Task: estimate the LDA result for MgAgZn2 (space group P4/mmm, tetragonal).
Answer: density of states within about 0.2 eV of the Fermi level 0.308 states/eV per atom and mean Fermi velocity 11.45 10⁵ m/s

Task: estimate the rev-vdW-DF2 result for Sr2CuSn3 (space group Cm, monoclinic).
Answer: volume 28.6 Å³/atom

Q: What does HSE06 give for In2GaP2Sb (space group I-4m2, tetragonal) (under 0.5 GPa)?
A: The calculated band gap is 0.82 eV.

Q: What does PET-OMAD-S (machine-learned potential) give for In3Ga2AsSb4 (space group R3m, rhombohedral)?
A: The shear modulus (Hill average) is 21.71 GPa, the Young's modulus (Hill average) is 55.98 GPa, the elastic constant C11 is 76.32 GPa, the elastic constant C12 is 28.50 GPa, the elastic constant C13 is 25.71 GPa and the elastic constant C33 is 85.68 GPa.

Task: estimate the PBEsol+DMFT result for Co4Ir2Ni3 (space group C2/m).
Answer: largest lasting moment of a d shell in the paramagnet 0.602 μB, largest instantaneous moment of a d shell 1.599 μB and mass enhancement of the quasiparticles 1.853

Q: What does MACE-MPA-0 (machine-learned potential) give for Ca4Pt2FeNiN2 (space group I4/mmm, tetragonal) (-1.6% isotropic strain within the (001) plane) (remark: without LO-TO splitting)?
A: The highest zone-center phonon is 741 cm-1.

Q: What does vdW-DF2 give for CsHSe (space group I4mm)?
A: The calculated band gap is 2.04 eV.

Q: What does r2SCAN give for HfWCS (space group P-6m2)?
A: The formation energy is -0.75 eV/atom.

Q: What does r2SCAN give for SC16 GaAs (space group Pa-3, cubic) (under uniaxial strain of +3% in the [001] direction, other dimensions fixed)?
A: The calculated band gap is 0.00 eV.
Measurements on unstrained GaAs (F-43m) find a band gap of 1.42 eV (300 K).

Task: estimate the PBEsol result for CrB-type CaSi (under uniaxial strain of -2% in the [100] direction).
Answer: resistivity at 300 K 28.6 μΩ cm
In experiments on unstrained CaSi (CrB type, Cmcm), the resistivity is 61.8 μΩ cm (300 K, four-point van der Pauw).

Q: What does rSCAN give for Pd5CdSe (space group P4/mmm, tetragonal) (keeping the Pd5InSe lattice)?
A: The density of states within about 0.2 eV of the Fermi level is 0.305 states/eV per atom.

Q: What does PET-MAD-S 1.6 (machine-learned potential) give for RbScF2BrCl (space group I4/mmm)?
A: The bulk modulus is 42 GPa.